Computed values

We ran GGA-PBEsol on tetragonal TiRu$_{2}$Al (P4/mmm, tetragonal) and found that its lattice constant a is 3.019 Å, its lattice constant c is 5.997 Å, its density is 8.413 g/cm³, its mean distance to the nearest neighbour is 2.605 Å, its shortest distance from Ti to its first shell of neighbours is 2.617 Å and its longest distance from Ti to its first shell of neighbours is 2.617 Å.
We ran PBE+D3(BJ) on trigonal InGa$_{2}$AlSe$_{4}$ (P3m1, trigonal) and found that its lattice constant a is 3.822 Å, its lattice constant c is 32.47 Å, its density is 4.828 g/cm³ and its mean distance to the nearest neighbour is 2.516 Å.
We ran GGA-PBEsol on tetragonal LaYPt$_{4}$Ga$_{4}$ (P4mm, tetragonal) (under biaxial strain of -1% in the (001) plane) and found that its lattice constant a is 4.114 Å, its lattice constant c is 10.83 Å, its density is 11.66 g/cm³, its mean distance to the nearest neighbour is 2.623 Å, its shortest distance from Ga to its first shell of neighbours is 2.425 Å and its longest distance from Ga to its first shell of neighbours is 2.561 Å.
When cubic V$_{3}$Ga$_{2}$C (P4$_{1}$32, cubic) is calculated with GGA-PBE, the lattice constant a is 6.652 Å.
When ZrB12 (Fm-3m) is calculated with GGA-PBEsol, the lattice constant a is 7.371 Å, the density is 3.665 g/cm³ and the mean distance to the nearest neighbour is 1.760 Å. Experimentally, it has a = 7.408 Å and a density of 3.63 g/cm³ (cubic, from X-rays).
We ran GGA-PBEsol on orthorhombic In$_{5}$Al$_{2}$PAs$_{6}$ (Imm2, orthorhombic) (under biaxial strain of -1% in the (001) plane) and found that its lattice constant a is 4.161 Å, its lattice constant b is 4.161 Å, its lattice constant c is 41.98 Å, its density is 5.064 g/cm³, its mean distance to the nearest neighbour is 2.550 Å and its shortest distance from P to its first shell of neighbours is 2.548 Å.
When tetragonal BaPbHf$_{2}$O$_{6}$ (P4/mmm, tetragonal) (under biaxial strain of -1% in the (001) plane) is calculated with DFT-LDA, the lattice constant a is 4.043 Å, the lattice constant c is 8.206 Å, the density is 9.871 g/cm³, the mean distance to the nearest neighbour is 2.195 Å, the shortest distance from Hf to its first shell of neighbours is 2.022 Å and the longest distance from Hf to its first shell of neighbours is 2.071 Å.
When EuFe6Co6C6 (R-3m) is calculated with PBE+U, the lattice constant a is 9.306 Å and the lattice constant c is 7.366 Å.
We ran PBE+D3(BJ) on trigonal Sn$_{2}$S$_{3}$Se (P3m1, trigonal) (under biaxial strain of -3.6% in the (0001) plane) and found that its lattice constant a is 3.574 Å, its lattice constant c is 12.09 Å, its density is 5.121 g/cm³, its mean distance to the nearest neighbour is 2.576 Å, its shortest distance from S to its first shell of neighbours is 2.556 Å and its longest distance from S to its first shell of neighbours is 2.562 Å.
When K3FeF6 (Fm-3m) is calculated with GGA-PBEsol, the lattice constant a is 8.787 Å, the density is 2.811 g/cm³ and the mean distance to the nearest neighbour is 2.229 Å.
When a sheet of GaSe is calculated with r²SCAN, the lattice constant a is 3.767 Å, the mean distance to the nearest neighbour is 2.452 Å, the height between the outermost atoms is 4.755 Å, the shortest distance from Ga to its first shell of neighbours is 2.440 Å and the longest distance from Ga to its first shell of neighbours is 2.464 Å.
We ran GGA-PBEsol on BeCd3S2Se2 (P3m1) and found that its lattice constant a is 4.027 Å, its lattice constant c is 13.45 Å, its density is 4.994 g/cm³, its mean distance to the nearest neighbour is 2.405 Å, its shortest distance from S to its first shell of neighbours is 2.072 Å and its longest distance from S to its first shell of neighbours is 2.511 Å.
We ran GGA-PBE on hexagonal Mg$_{2}$Ni (under biaxial strain of -1.2% in the (11$\bar{2}$0) plane) and found that its lattice constant a is 5.163 Å, its lattice constant c is 13.04 Å, its density is 3.516 g/cm³, its mean distance to the nearest neighbour is 2.630 Å, its shortest distance from Mg to its first shell of neighbours is 2.627 Å and its longest distance from Mg to its first shell of neighbours is 3.393 Å. Experimentally, unstrained Mg2Ni (Mg2Ni type, P6222) has a = 5.19, c = 13.21 Å and a density of 3.46 g/cm³.
When orthorhombic CdZnSnO$_{4}$ (Pmma, orthorhombic) is calculated with GGA-PBE, the lattice constant a is 6.269 Å, the lattice constant b is 3.306 Å, the lattice constant c is 9.071 Å, the density is 6.368 g/cm³ and the mean distance to the nearest neighbour is 2.061 Å.
We ran GGA-PBEsol on orthorhombic FeCo$_{2}$Sn$_{3}$ (Cmmm, orthorhombic) and found that its lattice constant a is 5.253 Å, its lattice constant b is 8.964 Å, its lattice constant c is 4.232 Å, its density is 8.830 g/cm³, its mean distance to the nearest neighbour is 2.597 Å and its shortest distance from Fe to its first shell of neighbours is 2.597 Å.
We ran r²SCAN on GeSi3O8 (C2) (+1.6% uniaxial strain along [010]) and found that its lattice constant a is 7.051 Å, its lattice constant b is 7.164 Å, its lattice constant c is 6.936 Å, its density is 2.700 g/cm³, its mean distance to the nearest neighbour is 1.626 Å and its shortest distance from O to its first shell of neighbours is 1.611 Å.
When monoclinic Ti$_{4}$NiCu$_{3}$Al$_{4}$ (Pm, monoclinic) (under biaxial strain of -0.75% in the (001) plane) is calculated with GGA-PBE, the lattice constant a is 4.937 Å, the lattice constant b is 8.006 Å, the lattice constant c is 4.992 Å, the density is 5.246 g/cm³, the mean distance to the nearest neighbour is 2.536 Å and the shortest distance from Cu to its first shell of neighbours is 2.388 Å.
We ran GGA-PBEsol on hexagonal HfMoN$_{2}$ (P$\bar{6}$m2, hexagonal) (under 3 GPa pressure) and found that its lattice constant a is 2.918 Å, its lattice constant c is 5.754 Å, its density is 11.84 g/cm³, its mean distance to the nearest neighbour is 2.183 Å, its shortest distance from N to its first shell of neighbours is 2.149 Å and its longest distance from N to its first shell of neighbours is 2.283 Å.
When trigonal CdZnSSe (P3m1, trigonal) (under biaxial strain of -1.2% in the (0001) plane) is calculated with GGA-PBE, the lattice constant a is 4.070 Å, the lattice constant c is 6.816 Å, the density is 4.904 g/cm³, the mean distance to the nearest neighbour is 2.433 Å, the shortest distance from S to its first shell of neighbours is 2.349 Å and the longest distance from S to its first shell of neighbours is 2.538 Å.
When tetragonal Ba$_{2}$PbSnO$_{6}$ (P4/mmm, tetragonal) is calculated with GGA-PBEsol, the lattice constant a is 4.203 Å, the lattice constant c is 8.417 Å, the density is 7.779 g/cm³ and the mean distance to the nearest neighbour is 2.249 Å.
When PdSn4 (Ccce) (-0.75% biaxial strain in the (100) plane) is calculated with GGA-PBE, the lattice constant a is 6.579 Å, the lattice constant b is 11.58 Å, the lattice constant c is 6.481 Å, the density is 7.819 g/cm³, the mean distance to the nearest neighbour is 2.817 Å and the shortest distance from Pd to its first shell of neighbours is 2.817 Å. In the lab, PdSn4 (Ccce) shows a = 6.441 Å (298 K, Bond X-ray diffractometry, on the paper's own axes).
We ran GGA-PBEsol on orthorhombic K$_{2}$OsCl$_{3}$Br$_{3}$ (Fmm2, orthorhombic) and found that its lattice constant a is 9.779 Å, its lattice constant b is 10.07 Å, its lattice constant c is 10.00 Å, its density is 4.144 g/cm³ and its mean distance to the nearest neighbour is 2.632 Å.
We ran r²SCAN on rhombohedral HfWCSi (R3m, rhombohedral) (under biaxial strain of -1.6% in the (0001) plane) and found that its lattice constant a is 3.192 Å, its lattice constant c is 19.10 Å, its density is 11.89 g/cm³, its mean distance to the nearest neighbour is 2.281 Å, its shortest distance from W to its first shell of neighbours is 2.145 Å and its longest distance from W to its first shell of neighbours is 2.145 Å.
We ran GGA-PBE on orthorhombic Pr$_{5}$Ni$_{6}$In$_{11}$ (Cmmm, orthorhombic) and found that its lattice constant a is 14.73 Å, its lattice constant b is 14.73 Å and its lattice constant c is 4.441 Å. Measurements on it find a = 14.579, b = 14.579, c = 4.4 Å (on the paper's own axes).